According to MACE-MPA-0 (machine-learned potential), a 2D sheet of 3R-niobium disulfide in R3m, #160 (1-layer) (remark: doubtful: it includes the strain energy of another functional's geometry) has a formation energy of -1.02 eV/atom.
At the r²SCAN level, AlIn3BP5 in Cm, #8 shows a formation energy of -0.29 eV/atom.
At the LAK level, Na3WN3 in Cc, #9 (remark: doubtful: it includes the strain energy of another functional's geometry) shows a formation energy of -0.67 eV/atom. Experimentally, it has a formation enthalpy of -358.7 kJ/mol (high-temperature calorimetry).
According to PBEsol, zinc-blende SnGe has a formation energy of 0.03 eV/atom.
According to PBE+D3(BJ), a 2D sheet of NbSSe in R3m, #160 (1-layer) has a formation energy of -0.89 eV/atom.
At the PET-MAD-S 1.6 (machine-learned potential) level, TaGe2 (tantalum digermanide) in Fddd, #70 shows a formation energy of -0.19 eV/atom.
At the PBE level, Be2LaYO5 in Cc, #9 (remark: doubtful: it includes the strain energy of another functional's geometry) shows a formation energy of -3.19 eV/atom.
According to PET-OMat-S+D3(BJ) (machine-learned potential), Ga4In4AsP3Sb4 in P3m1, #156 has a formation energy of -0.14 eV/atom.
At the PET-MAD-S 1.6 (machine-learned potential) level, CaSn in Cmcm, #63 shows a formation energy of -0.76 eV/atom. Experiment gives it a formation enthalpy of -38 kcal/mol (298 K).
According to PBE, tetragonal InTe in I4/mcm has a formation energy of -0.29 eV/atom. Experimentally, it has a formation enthalpy of -71.2 kJ/mol (298.15 K, direct synthesis in a calorimetric bomb).
At the PET-MAD-S 1.6 (machine-learned potential) level, MoRu in P-6m2 shows a formation energy of 0.08 eV/atom.
According to MACE-MPA-0 (machine-learned potential), CoCu in P-3m1, #164 has a formation energy of 0.04 eV/atom.